Simulation summary

LDA gives Al2BP2As (P3m1) an electron effective mass of 0.34 m_e. rVV10 predicts that V2MoS6 (C2/m) has a volume of 18.2 Å³/atom. vdW-DF-cx predicts that Lu substituting for Hf (site 1 of 2) in HfSnS4 (P3m1) (1 in 6) (remark: doubtful: it includes the strain energy of another functional's geometry) has a substitution energy of 0.43 eV. GGA-PBEsol predicts that CdPb2Se2Te (Immm) has a lowest optical phonon at the zone centre (negative if imaginary) of 35.89 cm⁻¹. HSE gives neutral As_{P} (site 4 of 5) in Al3In3P5As (Pmm2) (24 atoms per supercell) a theoretical widest gap near the Fermi level of 1.956 eV and a theoretical gap between filled and empty levels of 1.956 eV. GGA-PBEsol gives Cu2GeSe3 (copper germanium selenide) (Cmc21) a formation energy of -0.21 eV/atom. As measured, Cu2GeSe3 (Cc) has a formation enthalpy of -173.9 kJ/mol (powder, 298 K, EMF with a solid Cu+ electrolyte). optB88-vdW predicts that the (10-10) surface of Hf2AlB6 (P6/mmm) (9.2 Å film) has a density of states within about 0.2 eV of the Fermi level of 0.360 states/eV per atom. PBEsol+DMFT gives a (10-10) surface slab of Fe2Ge (approximately 11 Å thick, with Co on the outermost Fe sites) a largest lasting moment of a d shell in the paramagnet of 2.216 μB, a largest instantaneous moment of a d shell of 2.530 μB and a mass enhancement of the quasiparticles of 3.588. HSE12s predicts that an atomically thin sheet of ZrTe (zirconium monotelluride) (remark: doubtful) has an electron affinity of 3.76 eV. r2SCAN+rVV10 gives neutral H_{i} in ScYAs2O8 (I-4m2) (36 atoms per supercell) a net spin moment of the cell of 1 μB and a largest spin moment on one atom of 0.208 μB. HSE12 predicts that the (11-20) surface of Ga2Al2NP3 (P3m1) (3.7 Å film) (remark: doubtful: it includes the strain energy of another functional's geometry) has a surface energy of 0.40 J/m2. HISS gives the (010) surface of NbCoP (Pnma) (7.1 Å film) an ionization potential of 4.49 eV.